Calculated properties

BaSrTe$_2$ (R$\bar{3}$m) (+3% uniaxial strain parallel to [11$\bar{2}$0]) was studied in HSE06 (remark: without LO-TO splitting), where its highest zone-center phonon equals 130 cm⁻¹.
AsAuGe (R3m) was studied in MS2, where its formation energy equals 0.05 eV per atom.
Rb2MgSiSe4 (I-42m) (on the lattice of Rb2MgSiS4) was studied in r2SCAN, where its lowest optical phonon at the zone centre (negative if imaginary) equals 72.02 cm⁻¹.
Within HSE06, AgCdSbO4 (I-4) (on the lattice of AgZnSbO4) is found to have a computed smallest direct gap of 1.956 eV.
CdPSb (C2) was studied in MACE-MPA-0 (machine-learned potential) (remark: without LO-TO splitting), where its highest zone-center phonon equals 352 cm⁻¹.
Pb$_3$SSe$_2$SnTe (Pmm2) was studied in r2SCAN, where its volume equals 29.9 Å³ per atom.
half-Heusler LiNZn was studied in AM05, where its computed smallest direct gap equals 0.692 eV. Experimentally, it has a band gap of 1.98 eV (photoacoustic spectroscopy).
CrNi$_2$Pd (P4/mmm) was studied in MACE-MPA-0 (machine-learned potential) (remark: without LO-TO splitting), where its highest zone-center phonon equals 237 cm⁻¹.
BaIn$_2$Se$_3$Te (C2) was studied in PBEsol, where its computed smallest direct gap equals 1.717 eV.
AgAlSeSiTe$_3$ (P1) was studied in LDA, where its energy of mixing from AgAlSiTe4 and AgAlSiSe4 in the I-4 structure equals 9.269 meV/atom.
Mg5ZnO6 (Amm2) was studied in r2SCAN50, where its computed band gap equals 7.23 eV.
Within PBEsol+DMFT, CuAgB2Se4 (P-1) is found to have a largest lasting moment of a d shell in the paramagnet of 0.009 μB, a largest instantaneous moment of a d shell of 0.459 μB and a mass enhancement of the quasiparticles of 1.004.
NbNi$_2$TiZn$_2$ (P$\bar{3}$m1) (P = 5 GPa) was studied in r2SCAN, where its lowest optical phonon at the zone centre (negative if imaginary) equals 104.8 cm⁻¹.
CaClNSr (R$\bar{3}$m) was studied in DD-r2SCANH, where its computed smallest direct gap equals 4.054 eV.
As$_2$GaIn$_2$Sb (P$\bar{3}$m1) was studied in r2SCAN+SOC, where its volume equals 23.3 Å³ per atom.
Within WC, fluorite-type CoSi2 (Fm-3m) (-3% uniaxial strain along [111]) is found to have a density of states within about 0.2 eV of the Fermi level of 0.341 states/eV per atom and a mean Fermi velocity of 7.395 10⁵ m/s.
AsGa$_2$In$_3$Sb$_4$ (R3m) (same cell size and shape as In$_3$Al$_2$AsSb$_4$) was studied in PET-MAD-S 1.6 (machine-learned potential), where its lowest optical phonon at the zone centre (negative if imaginary) equals 29.06 cm⁻¹.
Within PET-OMAD-S (machine-learned potential), BrCa$_2$Sb (R$\bar{3}$m) is found to have a formation energy of -1.44 eV per atom.
C$_3$Si$_2$ (C2/m) was studied in vdW-DF3-opt2 (remark: doubtful: it includes the strain energy of another functional's geometry), where its formation energy equals 0.58 eV per atom.
Within PET-OMat-S (machine-learned potential), AgSbSn (F$\bar{4}$3m) is found to have a volume of 26.9 Å³ per atom.
AsIn$_4$PSb$_2$ (R3m) (P = 2 GPa) was studied in MACE-MPA-0+D3(BJ) (machine-learned potential) (remark: without LO-TO splitting), where its highest zone-center phonon equals 302 cm⁻¹.
Sr2F2ClBr (P4mm) was studied in HSE06+BSE, where its refractive index at 589 nm with excitons equals 1.874.
Within r2SCAN+D3(BJ), AsIn$_2$Sb (P$\bar{4}$m2) is found to have a volume of 31.3 Å³ per atom.
Within mTASK, Al$_6$AsP$_2$Sb$_3$ (P3m1) is found to have an electron effective mass of 0.37 electron masses.
Within HSE06, Co$_2$PtSi$_2$ (P4/mbm) (remark: doubtful: it includes the strain energy of another functional's geometry) is found to have a formation energy of -0.31 eV per atom.
Within PBEsol, LaMn2Ge2 (Fmmm) is found to have a density of states within about 0.4 eV of the Fermi level of 0.699 states/eV per atom, a spin polarisation near the Fermi level of -23.56 % and a largest spin moment on one atom of 2.018 μB. In the lab, LaMn2Ge2 (I4/mmm) shows an ordered moment of 3 μB (for Mn, 2 K, neutron diffraction).
GeNi (P2$_1$3) was studied in r2SCAN (remark: without LO-TO splitting), where its highest zone-center phonon equals 245 cm⁻¹.
Within LDA, Zr6WPt (I4/mmm) (on the lattice of Nb6WPt) is found to have a computed band gap of 0.00 eV.
Within GW (G0W0@r2SCAN), Al$_2$S$_4$Sr (I422) ((110) plane strained biaxially by -1.6%) is found to have a computed band gap of 5.70 eV.
Mn6Zn2CN (Fm-3m) was studied in r2SCAN (remark: doubtful: two programs disagree under PBEsol), where its density of states within about 0.4 eV of the Fermi level equals 0.381 states/eV per atom and its largest spin moment on one atom equals 3.311 μB.
Within B1WC, Bi$_2$O$_2$Se (I4/mmm) is found to have a computed band gap of 1.29 eV.
AgBr$_2$K$_3$ (I4/mmm) was studied in HSE06, where its formation energy equals -1.21 eV per atom.